Measurements on Ni3Sb (Pmmn) find a volume of 13.02 Å³/atom (diffraction). Within PET-OMat-S (machine-learned potential), hexagonal nickel antimonide Ni₃Sb (space group P6₃/mmc) is found to have a V/N of 12.9 Å3/atom.

Within HSE06, tetragonal barium ruthenium rhodium germanide Ba₂RuRhGe₂ (space group P-4m2) (remark: doubtful: it relaxed to a cell whose proportions differ from the given one's by over 8%) is found to have a V/N of 29.2 Å3/atom.